CdHg3MgTe5 [R3m], at 4.5 GPa by DFT-r2SCAN -> atomic volume 32.1 Å³/atom
rhombohedral CaCrCl6 [No. 148] by DFT (LDA) -> atomic volume 21.3 Å³/atom
Hf3Cr2In3 [Immm], spins alternating (001) planes by DFT-r2SCAN -> computed bandgap 0.00 eV
orthorhombic ZnSnSCl2 [No. 63], +0.8% uniaxial deformation along [001] by r2SCAN+rVV10 -> E_strain 0.111 meV/atom, applied uniaxial stress (σ > 0 for tension) 0.287 GPa
trigonal NaYZn2Ga2 [No. 164] by SevenNet-l3i5 (machine-learned potential) -> single-crystal elastic constant C44 10.12 GPa, polycrystalline Poisson's ratio ν (Hill average) 0.281, longitudinal acoustic velocity (polycrystalline average) 3.371 km s⁻¹, shear sound speed (polycrystalline) 1.861 km s⁻¹, Debye temperature from elastic constants 222.0 K
monoclinic Na2AuGaF6 [No. 12] by DFT-PBEsol -> atomic volume 14.6 Å³/atom
tetragonal ordered SnS0.5Se0.5 [No. 123] by DFT-r2SCAN -> E_form -0.39 eV/atom
rhombohedral PbZnTe2 [No. 160], biaxially strained by +1% in the (0001) plane by DD-r2SCANH -> computed minimum direct energy gap 1.374 eV
stannite Cu2CdSiTe4 [No. 121] by DFT-r2SCAN -> computed bandgap 0.74 eV
trigonal Ti2MoSe2Te4 [No. 156] by r2SCAN+rVV10 -> electronic DOS in a window of about ±0.2 eV centered on the Fermi energy 0.454 states/eV per atom
tetragonal PdPt2Al [No. 123] by DFT-r2SCAN -> single-crystal elastic constant C13 187.5 GPa, single-crystal elastic constant C33 293.5 GPa, single-crystal elastic constant C44 106.8 GPa, polycrystalline Poisson's ratio ν (Hill average) 0.334, longitudinal acoustic velocity (polycrystalline average) 4.776 km s⁻¹, shear sound speed (polycrystalline) 2.385 km s⁻¹
Cu8Ag3 [C2/m] by DFT-r2SCAN -> computed bandgap 0.00 eV
V2Bi5O12 [C2/m], spins ferromagnetic by WC -> electron band mass 2.44 m0
cubic Pd3Sn [No. 225] by DFT-r2SCAN -> atomic volume 16.2 Å³/atom; vs measured: Pd3Sn (Pm-3m): volume = 15.61 Å³/atom (diffraction)
Pb2SnO4 [Pnma] by DFT-PBEsol -> computed minimum direct energy gap 2.047 eV
SnHg3Se4 [I4/mmm] by DFT-HSE06 -> computed bandgap 0.00 eV
KMnCl3 [Pm-3m], -3% biaxial strain in the (111) plane, other dimensions held by GW (G0W0@HSE06) -> computed bandgap 6.89 eV
hexagonal BaAl2Ga2O7 [No. 176], at p = 3 GPa by r2SCAN+rVV10+SOC -> electron band mass 0.39 m0
cubic PtO [No. 216] by DFT-PBEsol -> electronic DOS in a window of about ±0.2 eV centered on the Fermi energy 1.470 states/eV per atom, average Fermi velocity 3.039 10⁵ m/s, energy difference ΔE with respect to the P42/m phase 852.4 meV/atom
monoclinic C2H3AuClN [No. 11], at p = 0.5 GPa by optB88-vdW -> computed minimum direct energy gap 3.433 eV
Ta2Sn2S7Se [P3m1], +4.5% shear strain between [11-20] and [1-100] by DFT (LDA) -> electronic DOS in a window of about ±0.4 eV centered on the Fermi energy 0.313 states/eV per atom
NbV5C3 [P31m] by DFT-PBEsol -> electronic DOS in a window of about ±0.2 eV centered on the Fermi energy 0.549 states/eV per atom, Voigt–Reuss–Hill shear modulus 80.67 GPa, Young's modulus (Voigt–Reuss–Hill average) 216.8 GPa, single-crystal elastic constant C11 451.1 GPa, single-crystal elastic constant C12 140.3 GPa, single-crystal elastic constant C13 114.4 GPa
orthorhombic TaW3Se8 [No. 25], biaxially strained by +0.8% in the (010) plane by rev-vdW-DF2 -> atomic volume 21.2 Å³/atom
tetragonal Ba2MnTeO6 [No. 123] by DFT-r2SCAN -> total magnetic moment per atom 0.41 μB per atom
orthorhombic PbSi4 [No. 44] by DFT-r2SCAN -> Debye temperature from elastic constants 382.1 K
orthorhombic Au2CdSiS4 [No. 31] by SCAN -> computed bandgap 1.67 eV
hexagonal NpP [No. 187] by DFT-PBEsol -> E_form -0.41 eV/atom
C3I3Sb3 [R-3c], at 3 GPa by DFT (LDA) -> atomic volume 27.5 Å³/atom
orthorhombic Ga5BP4Sb2 [No. 25] by DFT-PBEsol -> electronic DOS in a window of about ±0.4 eV centered on the Fermi energy 0.082 states/eV per atom
La2DyAg [I4/mmm] by DFT-HSE06 -> total magnetic moment per atom 1.41 μB per atom
tetragonal Cd2SiTe4 [No. 121] by AM05 (remark: without LO-TO splitting) -> ω_max(Γ) 362 cm^-1
orthorhombic ordered GeSe0.5Te0.5 [No. 31], biaxially strained by +1.2% in the (010) plane by GW (G0W0@HSE06) -> computed bandgap 1.06 eV